1. rhombohedral ordered AlP<sub>0.5</sub>Sb<sub>0.5</sub> in R3m, No. 160, in the unit cell of Ga<sub>2</sub>PSb: HSE06 calculated direct band gap 1.152 eV
2. Ga8SnGeO16 in P-1, -3% biaxial strain in the (010) plane, other dimensions held: HSE06@PBE calculated direct band gap 4.571 eV
3. AlAs, under biaxial strain of -2% in the (001) plane: HSE06@PBE calculated direct band gap 2.646 eV; vs lab value: unstrained AlAs (zincblende, F-43m): smallest direct gap = 3.03 eV (300 K, excitonic gap, high impurity content, photoluminescence)
4. tetragonal K<sub>2</sub>HgO<sub>2</sub> in I4/mmm, No. 139: HSE06@PBE calculated direct band gap 3.792 eV
5. hexagonal ordered In<sub>0.25</sub>Sc<sub>0.75</sub>N in P-6m2, No. 187: HSE06 calculated direct band gap 2.391 eV
6. orthorhombic ordered Si<sub>0.375</sub>Ge<sub>0.625</sub> in Pmm2, No. 25, ε<sub>biax</sub> = +1.5% in the (100) plane, all other strains zero: LDA (remark: doubtful: the gap is so narrow that the bands may be crossed or inverted) calculated direct band gap 0.492 eV
7. trigonal Cs<sub>2</sub>RbGe<sub>3</sub>I<sub>9</sub> in P-3m1, No. 164: r²SCAN calculated direct band gap 0.575 eV
8. hexagonal ordered W<sub>0.5</sub>Mo<sub>0.5</sub>Se<sub>2</sub> in P-6m2, No. 187, ε<sub>biax</sub> = +2% in the (0001) plane, all other strains zero: PBE+D3(BJ) calculated direct band gap 1.143 eV; vs lab value: unstrained W0.5Mo0.5Se2 (alloy, P63/mmc): smallest direct gap = 1.56 eV (optical absorption at room temperature)
9. monoclinic BiSb<sub>3</sub>Se<sub>2</sub>Te<sub>4</sub> in Cm, No. 8, under biaxial strain of +1.6% in the (001) plane: HSE06@PBE (remark: doubtful: the gap is so narrow that the bands may be crossed or inverted) calculated direct band gap 0.152 eV
10. anatase (TiO<sub>2</sub>), under biaxial strain of -1.5% in the (100) plane: GFN1-xTB (tight binding) calculated direct band gap 1.682 eV; vs lab value: unstrained TiO2 (anatase, I41/amd): smallest direct gap = 3.5 eV
11. tetragonal Sr<sub>2</sub>PbTi<sub>3</sub>O<sub>9</sub> in P4/mmm, No. 123, 4 GPa: TPSS calculated direct band gap 2.197 eV
12. orthorhombic ordered Ge<sub>0.25</sub>Si<sub>0.75</sub>O<sub>2</sub> in Cmmm, No. 65, under biaxial strain of +0.8% in the (001) plane: rev-vdW-DF2 calculated direct band gap 3.751 eV
13. cubic SrZrO3 in Pm-3m, at 3 GPa: PBE0@PBE calculated direct band gap 6.293 eV
14. La2YAlO6 in P3m1: HSE06@PBE calculated direct band gap 4.163 eV
15. rhombohedral Sc<sub>2</sub>InGaSe<sub>6</sub> in R3, No. 146: r²SCAN calculated direct band gap 1.323 eV
16. PbPS3, sheet, +1% biaxial strain in its plane: HSE06 calculated direct band gap 2.898 eV
17. ordered In<sub>0.5</sub>Ga<sub>0.5</sub>Te, two-dimensional crystal: r2SCAN+SOC calculated direct band gap 1.483 eV
18. cubic perovskite TlCdCl<sub>3</sub>: r2SCAN0 calculated direct band gap 5.195 eV
19. monoclinic In<sub>2</sub>AlGaN<sub>4</sub> in Cm, No. 8, under biaxial strain of -1% in the (100) plane: HSE06@PBE calculated direct band gap 1.974 eV
20. trigonal ordered In<sub>0.5</sub>Ga<sub>0.5</sub>P in P3m1, No. 156, strained +1.8% in shear between [1-100] and [11-20]: GW (G0W0 from PBEsol) calculated direct band gap 1.293 eV; vs lab value: unstrained In0.5Ga0.5P (alloy, F-43m): band gap = 1.85 eV (direct)
21. trigonal CsAgCl<sub>2</sub> in P-3m1, No. 164: r²SCAN calculated direct band gap 3.200 eV
22. stishovite (SiO<sub>2</sub>), +3% uniaxial strain parallel to [100]: PBEsol calculated direct band gap 5.209 eV; vs lab value: unstrained SiO2 (P42/mnm): optical gap = 8.75 eV (single crystal, 290 K, optical absorption threshold)
23. rhombohedral HfSiC<sub>2</sub> in R3m, No. 160, under biaxial strain of -1% in the (0001) plane: PBE calculated direct band gap 1.221 eV
24. 4H-SiC, under biaxial strain of +1.2% in the (0001) plane: GW (G0W0 from PBE) calculated direct band gap 4.289 eV; vs lab value: unstrained SiC (cubic, F-43m): smallest direct gap = 6.0 eV (300 K)